Computed values

According to MACE-MPA-0+D3(BJ) (machine-learned potential), 1T-hafnium diselenide has a volume per atom of 23.9 Å^3/atom. At the DFT-LDA level, α-iron shows a magnetization M of 2.06 μ_B/atom. As measured, Fe (Im-3m) has a saturation moment per atom of 2.2 μB (bulk). At the r²SCAN+D3(BJ) level, a sheet of Bi2Sb4Se6Te3 [C2/m] (2 layers) shows an IP of 5.48 eV. At the DFT-LDA level, a NiFeP4(110) slab [P2/m, #10] (5.0 Å film) (remark: doubtful) shows an electronic DOS in a window of about ±0.2 eV centered on the Fermi energy of 0.433 states/eV per atom. According to MACE-MPA-0+D3(BJ) (machine-learned potential), a neutral Mo vacancy (site 3 of 3) in WMo3S8 [Pmm2] (24-atom cell, from the pure elements) has a formation enthalpy of 5.17 eV. At the PBE+D4 level, an AlAgLi2(110) slab [F-43m, #216] (6.6 Å film) shows a theoretical bandgap of 0.00 eV. According to r2SCAN meta-GGA, w-BN [P63mc] has a theoretical minimum direct energy gap of 8.976 eV. Experiment gives BN (hexagonal (layered), P63/mmc) a smallest direct gap of 6.42 eV (film, 300 K, photocurrent excitation spectroscopy). At the PW91 level, zirconium tetraiodide [P2/c, #13] (remark: doubtful: it includes the strain energy of another functional's geometry) shows a formation enthalpy of -1.11 eV atom⁻¹. When ZrI4 (phase not stated) is measured, the formation enthalpy is -485.3 kJ/mol (298 K). At the DFT (PBE) level, SiGe7 [P-43m] shows a density of 4.739 g/cm^3, an average nearest-neighbor distance ⟨dNN⟩ of 2.465 Å, a lattice constant a of 5.728 Å, a mean bond length at the Si site for 4-fold coordination of 2.450 Å and a mean bond length at the Ge site for 4-fold coordination of 2.485 Å. At the DFT (PBE) level, In3TiO6 [R3, #146] shows a volume per atom of 12.8 Å^3/atom. According to DFT (PBE), an Al2NiMn(110) slab [P4/mmm, #123] (9.9 Å film) has an electron work function of 4.65 eV. At the LAK level, an Al2YN3(110) slab [Cmc21, #36] (15.0 Å film) shows an EA of 1.58 eV. At the DFT (PBEsol) level, CrTiH [Amm2, #38] (remark: without LO-TO splitting) shows a highest optical phonon frequency at Γ of 1798 cm⁻¹. According to AM05, a Vac_Sn× center in ordered Sn0.5Ge0.5O2 [Cmmm, #65] (24-atom cell, from the pure elements) (remark: doubtful: it includes the strain energy of another functional's geometry) has a formation enthalpy of 10.14 eV. According to DFT (PBEsol), an Al_Ge center (4-fold site) in Ge2Si3C3Sn2 [P3m1, #156] (25% Al) has an electronic DOS in a window of about ±0.4 eV centered on the Fermi energy of 0.121 states/eV per atom. According to PBEsol+D3(BJ), a rock-salt lithium iodide(110) slab (6.4 Å film) has an IP of 5.40 eV. In experiments on LiI (Fm-3m), the ionisation energy is 7.3 eV (photoemission threshold).